compound; space group; system; theory; remark; result; measured
SiO2; P6422; +0.8% biaxial strain in the (0001) plane; Vashishta (force field); -; lowest optical phonon at the zone centre (negative if imaginary) -98.17 cm⁻¹; -
trigonal rubidium hexafluorostannate; No. 164; lattice parameters set to Cs2SnF6 values; DFT (LDA); -; calculated smallest direct gap 4.931 eV; -
rutile germanium oxide; -; -; DFT-PBEsol; -; static dielectric constant 14; static permittivity = 14.5 (single crystal, in the basal plane, infrared reflectance)
tetragonal Mo5 Ti1; No. 123; ε_[100] = +1%, uniaxial; DFT-PBE; -; volume 16 Å³/atom; -
S4 Sn1 Ti1; -; ultrathin sheet, ε_biax = +4.8% in plane; DFT-r2SCAN; -; ionization potential 6.9 eV; -
trigonal Ag1 Br2 K1; No. 164; under biaxial strain of -1.5% in the (0001) plane; DFT-PBEsol; -; "lattice constant a 4.172 Å; lattice constant c 7.329 Å; density 4.611 g/cm³; mean distance to the nearest neighbour 2.946 Å; shortest distance from K to its first shell of neighbours 3.215 Å; longest distance from K to its first shell of neighbours 3.665 Å"; -
hexagonal Mo1 Ta1 Te4; No. 187; -; DFT (LDA); doubtful: it includes the strain energy of another functional's geometry; formation energy -0.3 eV/atom; -
TaNbSeSTe2; P3m1; at 2 GPa; rev-vdW-DF2; -; volume 23 Å³/atom; -
BaCaZr2O6; P4/mmm; -; DFT-PBEsol; -; formation energy -3.3 eV/atom; -
rhombohedral Pb1 Sn1; No. 166; under biaxial strain of +1.5% in the (10-10) plane; MACE-MPA-0 (machine-learned potential); -; volume 30 Å³/atom; -
monoclinic C1 N3 Nb3 Zr1; No. 6; under biaxial strain of -2.4% in the (001) plane; DFT-PBE; -; density of states within about 0.2 eV of the Fermi level 0.327 states/eV per atom; -
tetragonal dimanganese antimonide; No. 129; -; DFT (LDA); not the ground state; magnetic moment 1.8 μB/atom; net moment = 0.58 μB/atom (roughly, on a bulk sample)
hexagonal Al3 Hf3 Nb2; No. 193; -; DFT-PBEsol; -; calculated band gap 0.0 eV; -
orthorhombic Cd1 F4 Zn1; No. 65; -; DFT-PBE; -; lowest optical phonon at the zone centre (negative if imaginary) 51.53 cm⁻¹; -
Cu2CoAl; P3m1; -; DFT-PBE; doubtful; largest spin moment on one atom 1.066 μB; -
tetragonal tantalum disilicide; No. 139; -; DFT-r2SCAN; "doubtful: differences from other cells or methods may come from unequal k-meshes, smearings or other settings; without LO-TO splitting"; highest zone-center phonon 349 cm-1; -
Ti3NbO8; P2/m; -3% biaxial strain in the (100) plane; r²SCAN+SOC; -; calculated band gap 0.0 eV; -
trigonal cadmium germanium nitride; No. 156; biaxially strained by +3% in the (0001) plane, cell otherwise fixed; DFT (LDA); -; "density of states within about 0.2 eV of the Fermi level 0.145 states/eV per atom; energy relative to the unstrained cell 19.82 meV/atom; mean in-plane stress, positive in tension 7.578 GPa"; -
tetragonal Mg2 S1 Se1; No. 115; -; DFT (LDA); -; volume 23 Å³/atom; -
tetragonal lead titanium oxide; -; -; SCAN; doubtful: it relaxed to a cell whose proportions differ from the given one's by over 8%; formation energy -2.6 eV/atom; formation enthalpy = -1145.2 kJ/mol, or -2.3738 eV/atom (tetragonal, 298 K)
Hf2Ti2VN5; I4/mmm; at 4 GPa; DFT-r2SCAN; -; calculated band gap 0.0 eV; -
monoclinic Cu2 S3 Sc2 Se1; No. 5; -3% strain along [100], no Poisson relaxation; DFT-PBEsol; -; energy relative to the unstrained cell 5.535 meV/atom; -
trigonal As5 Ga1 In5 P1; No. 156; biaxially strained by +1.5% in the (0001) plane, cell otherwise fixed; BLYP; -; calculated band gap 0.0 eV; -
rhombohedral Au7 Rb4 Sn2; No. 166; -; PET-OMat-S (machine-learned potential); -; volume 32 Å³/atom; volume = 29.88 Å³/atom (diffraction)
orthorhombic Ge1 Hf2 O8 Si1; No. 47; -; DFT-PBEsol; -; formation energy -2.8 eV/atom; -
tetragonal BFN; No. 123; under biaxial strain of +0.8% in the (110) plane; DFT-PBEsol; -; volume 13 Å³/atom; -
hexagonal Ga1 La2 O6 Sc1; No. 187; -; SevenNet-0 (machine-learned potential); -; volume 15 Å³/atom; -
HfSiO4; Cmmm; on the lattice of GeSiO4; DFT-PBEsol; -; "mean distance to the nearest neighbour 1.750 Å; mean distance from the Hf site to its 6 nearest neighbours 1.954 Å"; -
hexagonal Mo1 S8 Ta1 W2; No. 187; -; GFN1-xTB (tight binding); -; lowest optical phonon at the zone centre (negative if imaginary) 12.88 cm⁻¹; -
cubic Ge3 Si5; No. 215; under 1.5 GPa; PET-MAD-S 1.6 (machine-learned potential); without LO-TO splitting; highest zone-center phonon 477 cm-1; -
tetragonal Bi1 In1 Pt2 Y1; No. 129; -; PET-MAD-S 1.6 (machine-learned potential); doubtful: it relaxed to a cell whose proportions differ from the given one's by over 8%; volume 24 Å³/atom; -
CsKFe4As4; Cmmm; -1.5% uniaxial strain along [100]; DFT-PBE; -; "density of states within about 0.2 eV of the Fermi level 0.791 states/eV per atom; spin polarisation near the Fermi level -63.57 %; largest spin moment on one atom 0.960 μB; energy relative to the unstrained cell 1.224 meV/atom; uniaxial stress, positive in tension -1.174 GPa"; -